CaCoGe2 (P2_1/m) by r2SCAN → calculated density 5.63 g/cm3, formation energy ΔEcp relative to the most competing phases 39 meV per atom, cohesive energy 4.06 eV/atom, DOS at the Fermi level 0.46 per eV per atom
KAgF3 (Pnma) by PBE → mean atomic volume 16.9 Å³ per atom; vs experiment: volume 16.09 Å³/atom (293 K, diffraction)
CsTlBr3 (Fm-3m) by r2SCAN+rVV10 → mean atomic volume 38.5 Å³ per atom
Li3CeAs2 (P-3m1) by r2SCAN (remark: the magnetic order is undecided) → magnetization M 0.00 Bohr magnetons per atom
Ca4Ni3Ge12 (P4mm) by r2SCAN → magnetization M 0.00 Bohr magnetons per atom
Rb2HgPtCl6 (I4/mmm) by r2SCAN → calculated density 4.37 g/cm3, cohesive energy 2.87 eV/atom
ordered WI1.5Br1.5 (P-62m) by r2SCAN+U+rVV10 → calculated density 5.97 g/cm3
DyIr3B2 (P6/mmm) by PBE → formation energy -0.68 eV/atom
K3VO4 (P2_1/m) by r2SCAN → Raman shift of the strongest line above 50 cm⁻¹ 844 1/cm, Raman scattering efficiency of the strongest peak above 50 cm⁻¹ 69.3 10⁻⁹ per cm and steradian, Raman efficiency summed over all non-longitudinal modes above 50 cm⁻¹ 234.8 10⁻⁹ per cm and steradian, integrated intensity of the dominant Raman line normalised to the sum over all lines above 50 cm⁻¹ (LO lines excluded) 29 %, highest zone-centre vibrational wavenumber excluding the longitudinal-optical (LO) shift 858 1/cm
Heusler DyPd2Sb by PBE → calculated density 10.43 g/cm3, DOS at the Fermi level 0.32 per eV per atom
YbAuGe (P63/mmc) by PBE → formation energy -0.69 eV/atom
NiMnS2 (R-3m), transition: Curie by r2SCAN fit to orders, Monte Carlo → Curie temperature from energy mapping 578 K
NiMn2Cl6 (P-1) by HSE06 → electronic band gap at the HSE06 level 3.27 eV
VOBr2 (Imm2), bands: r2scan by r2SCAN → frontier d-band width W 0.69 eV, maximum hopping amplitude t_max of the frontier d bands 0.146 eV, effective lattice dimensionality set by the strong intersite hopping amplitudes 1, spread of the on-site energies of the frontier d orbitals 0.00 eV
AgCN (R3m) by r2SCAN → formation energy 0.47 eV/atom; vs experiment: formation enthalpy 146.02 kJ/mol
Ba2InO2N (Cmc2_1), compare: mixture by LDA against the same mixture → energy above the competing phase assemblage in the local-density approximation 75 meV per atom
NiMnO(PO4) (C2/c) by r2SCAN+U → calculated density 4.27 g/cm3
CeMgOs2B8 (Amm2) by r2SCAN → mean atomic volume 10.1 Å³ per atom
GeS2OF6 (P1) by r2SCAN+D4 → magnetization M 0.00 Bohr magnetons per atom
Cr3Ge (Pm-3n) by r2SCAN → incompressibility 74 GPa
Cu2NiO4 (Pmma) by r2SCAN → mean atomic volume 9.8 Å³ per atom
Cr4GeS8 (F-43m) by PBE → magnetization M 0.00 Bohr magnetons per atom
Rb2CuTaS4 (Fddd) by DD-r2SCANH with spin-orbit coupling → lowest direct band-to-band transition energy minus band gap in DD-r2SCANH 0.18 eV
W2Ni3Os3 (Pmn2_1) by PBE → mean atomic volume 13.4 Å³ per atom